When Bi1 Ca2 O1 Sb1 Sr2 (I4mm) is calculated with MS-PBEl, the calculated E$_g$ (direct) is 1.157 eV. When β-TeO$_3$ ((10$\bar{1}$0) biaxial strain, ε = -1.6%) is calculated with HSE06, the calculated E$_g$ (direct) is 3.185 eV. We ran PBE0 on InGa3P3Sb (P3m1) and found that its calculated E$_g$ (direct) is 1.026 eV. When ScGaAlN3 (I4mm) is calculated with PBE0, the calculated E$_g$ (direct) is 2.748 eV. When Mg1 Te1 (R3m) (pressurized to 1 GPa) is calculated with PBEsol, the calculated E$_g$ (direct) is 2.484 eV. In the lab, Mg1 Te1 (F-43m) at ambient pressure shows a band gap of 3.5 eV (quoted in the Experimental column of Table 1). We ran RS-DDH on Ag4 Au2 Nb1 S8 Ta1 (P$\bar{4}$m2) and found that its calculated E$_g$ (direct) is 2.907 eV. When AlN (Fm-3m) (-2.4% biaxial strain in the (001) plane) is calculated with PBEsol, the calculated E$_g$ (direct) is 5.836 eV. Experiment gives AlN (F-43m) a smallest direct gap of 5.93 eV (film, spectroscopic ellipsometry). When Cs2 Te5 (C2/m) is calculated with TPSSh, the calculated E$_g$ (direct) is 1.311 eV. When Ca1 F2 (P4$_2$/mnm) is calculated with HSE06@PBE, the calculated E$_g$ (direct) is 9.095 eV. As measured, Ca1 F2 (Fm-3m) has a smallest direct gap of 12.1 eV (far-UV reflectance). When half-Heusler ZrPdSn (biaxially strained by +2% in the (111) plane, cell otherwise fixed) is calculated with GW (G0W0@PBEsol), the calculated E$_g$ (direct) is 1.457 eV. We ran optPBE-vdW on Ba2 Lu1 O6 P1 (Fm$\bar{3}$m) (biaxially strained by +1.6% in the (001) plane, cell otherwise fixed) and found that its calculated E$_g$ (direct) is 3.737 eV. We ran DD-RSH-CAM on N (C222$_1$) (pressurized to 3 GPa) and found that its calculated E$_g$ (direct) is 14.19 eV. When N2 (Pa-3) is measured, the optical gap is 8.5 eV (film, 6 K, VUV absorption). When Cl6 Mg1 Sr1 Tl2 (R$\bar{3}$) is calculated with HSE06, the calculated E$_g$ (direct) is 5.410 eV, the shear modulus (VRH average) is 8.71 GPa, the Young's modulus (Voigt–Reuss–Hill average) is 23.35 GPa, the stiffness matrix element C11 is 39.27 GPa, the stiffness matrix element C12 is 22.11 GPa and the stiffness matrix element C13 is 16.35 GPa. When C1 Ga2 O1 (P$\bar{4}$m2) is calculated with PBE0-1/3, the calculated E$_g$ (direct) is 3.221 eV. We ran HSE06 on Cl1 O2 Rb1 (C2/c) and found that its calculated E$_g$ (direct) is 4.742 eV and its directionally averaged hole effective mass (harmonic mean) is 4.213 mₑ. When Ga3Al2N5 (R3m) is calculated with DD-r2SCANH, the calculated E$_g$ (direct) is 4.422 eV. Experiment gives Al0.4Ga0.6N (alloy, wurtzite, P63mc) a band gap of 4.22 eV (film, 295 K, optical transmission).